{"compound": "C₁₆H₂₂S₈", "space_group": "P1̄", "method": "rVV10", "volume per atom [Å³ per atom]": 12}
{"compound": "Co1 Ge2 V1", "space_group": "P4/nmm", "system": "-0.5% biaxial strain in the (001) plane", "method": "optB88-vdW", "volume per atom [Å³ per atom]": 14}
{"compound": "Ag2 Co2 In3 Sb3", "space_group": "P3m1", "system": "-2.4% uniaxial strain along [1-100]", "method": "rev-vdW-DF2", "volume per atom [Å³ per atom]": 22}
{"compound": "HgTe", "space_group": "P63/mmc", "experiment": "HgTe (F-43m): volume 33.85 Å³/atom (diffraction)", "method": "optB86b-vdW", "volume per atom [Å³ per atom]": 35}
{"compound": "tetragonal urea (CH₄N₂O)", "system": "at 6 GPa", "experiment": "CH4N2O (P-421m) at ambient pressure: volume 9.23 Å³/atom (81 K, diffraction)", "method": "r²SCAN+rVV10", "volume per atom [Å³ per atom]": 7}
{"compound": "Li1 Lu1 Ni1 Pb1", "space_group": "F4̄3m", "system": "+0.5% biaxial strain in the (001) plane", "method": "HSE06", "volume per atom [Å³ per atom]": 17}
{"compound": "F6 Ti1 Y1", "space_group": "Fm3̄m", "system": "+1% biaxial strain in the (110) plane", "method": "r2SCAN", "remark": "doubtful: the cells may be in different spin or electronic states, so their differences needn't come from the stated change", "volume per atom [Å³ per atom]": 18}
{"compound": "C3 S2 Ti6", "space_group": "C2/m", "system": "-2% biaxial strain in the (100) plane", "method": "HSE06", "volume per atom [Å³ per atom]": 13}
{"compound": "C1 Mo3", "space_group": "Pnma", "method": "PET-OMat-S (machine-learned potential)", "volume per atom [Å³ per atom]": 13}
{"compound": "Cd2 S4 Se3 Zn5", "space_group": "R3m", "method": "PBEsol", "volume per atom [Å³ per atom]": 22}
{"compound": "Co5Pt4Ni", "space_group": "Pmmm", "method": "EAM (force field)", "volume per atom [Å³ per atom]": 12}
{"compound": "La3Mg4Lu", "space_group": "P4/mmm", "system": "+0.75% biaxial strain in the (001) plane", "method": "HSE06", "volume per atom [Å³ per atom]": 30}